Calculated properties

| Crystal | Space group | System | observed | Theory | Remark | Electron affinity (EA) [eV] |
|---|---|---|---|---|---|---|
| In4Te2SeS | No. 8 | two-dimensional (2D) nanosheet, 1 layer | - | r²SCAN | doubtful | 4.10 |
| KCsS(110) slab | No. 216 | 13.7 Å film | - | RPBE | - | 0.70 |
| ZnGeN2 (zinc germanium nitride) | No. 156 | (11-20)-oriented surface, 9.5 Å film | - | GGA-PBEsol | - | 5.00 |
| α-platinum(IV) oxide | No. 164 | two-dimensional (2D) nanosheet, 2 layers | - | HSE06@PBE | - | 5.11 |
| CdI2-type tin(IV) selenide | - | two-dimensional (2D) nanosheet, 3 layers | SnSe2 (P-3m1): electron affinity 5.18 eV (n-type) | DFT-LDA | - | 5.48 |
| WSSe | No. 164 | two-dimensional (2D) nanosheet, 1 layer | - | HSE | doubtful | 3.77 |
| Sb2Te3 | R-3m | sheet, 3 layers | - | HSE | - | 4.30 |
| zinc blende ZnTe(110) slab | - | 10.9 Å film | ZnTe (zincblende, F-43m): electron affinity 3.53 eV | GGA-PBE | - | 3.58 |
| SnMg2SiN4(100) slab | No. 82 | 11.8 Å film | - | HSE | - | 5.09 |
| Al2PAs | R3m | (11-20) surface, 7.9 Å film | - | rev-vdW-DF2 | - | 4.48 |
| 2H-aluminum nitride(10-10) slab | - | 13.5 Å film | AlN (wurtzite, P63mc): electron affinity 1.9 eV (298 K) | DFT-LDA | - | 3.21 |
| antifluorite Rb2Se | Fm-3m | (110) surface, 23.0 Å film | - | r²SCAN | - | 1.51 |
| Ga2InAs3(010) slab | No. 44 | 18.7 Å film | - | GGA-PBE | - | 4.41 |
| Bi2Se2Te | - | sheet | - | HSE | - | 4.81 |
| PbSb2Te4 | No. 166 | two-dimensional (2D) nanosheet, 1 layer | - | r2SCAN+rVV10 | - | 4.24 |
| rock salt barium selenide(001) slab | - | 13.1 Å film | BaSe (cubic, Fm-3m): electron affinity 0.95 eV (298 K) | HSE06+D3(BJ) | - | 2.09 |
| BN | Fmm2 | sheet, 5 layers | BN (cubic, F-43m): electron affinity -0.3 eV | HSE06@PBE | - | 1.02 |
| cuprite dicopper oxide(111) slab | - | 9.8 Å film | Cu2O (cuprite, Pn-3m): electron affinity 3.2 eV | GGA-PBE | - | 4.18 |
| vacancy-ordered double perovskite rubidium hexabromostannate(111) slab | - | 18.4 Å film | - | HSE06@PBE | - | 4.67 |
| BiSb (bismuth antimonide) | No. 160 | (11-20)-oriented surface, 8.9 Å film | - | GGA-PBEsol | - | 4.24 |
| CdI2-type hafnium diselenide | - | two-dimensional (2D) nanosheet, 4 layers | - | PBE+D3(BJ) | - | 5.08 |
| InGaO3 | R-3 | (0001) surface, 9.4 Å film | - | HSE06@PBE | - | 4.24 |
| LuLaCO(11-20) slab | No. 160 | 5.3 Å film | - | revPBE+D3(BJ) | - | 2.11 |
| tetragonal germanium oxide(100) slab | - | 8.9 Å film | - | PBEsol+D3(BJ) | - | 6.08 |
| half-Heusler PtTiGe(110) slab | - | 10.5 Å film | - | GGA-PBEsol | - | 4.22 |
| AlSb | F-43m | (110) surface, 15.4 Å film | electron affinity 3.65 eV (single crystal, (110) face, photoelectric threshold minus gap) | GGA-PBE | - | 4.22 |
| InScY2N4(11-20) slab | No. 166 | 5.0 Å film | - | GGA-PBE | - | 2.94 |
| Ga3InP4(11-20) slab | No. 156 | 9.9 Å film | - | GGA-PBEsol | - | 3.85 |
| Ag2O (argentous oxide) | - | slab cut parallel to the (111) plane, about 11 Å thick | - | HSE06+D3(BJ) | - | 4.24 |
| FeTi2P2Cl2 | Cm | (010) surface, 8.2 Å film | - | GGA-PBE | doubtful | 4.35 |
| α-GeSe | Pnma | sheet, 3 layers | GeSe (Pnma): electron affinity 4.27 eV (ionisation energy less the band gap) | rev-vdW-DF2 | - | 3.85 |
| Cd2Hg3Se2Te3 | Imm2 | (100) surface, 6.8 Å film | - | GGA-PBEsol | - | 4.22 |